Compound; Space group; Theory; Mean atomic volume [Å³/atom]; experimental value
gamma-cuprous bromide; F-43m; r2SCAN; 23; volume = 23.03 Å³/atom (diffraction)
LiMnN; P4/nmm; r2SCAN; 10; -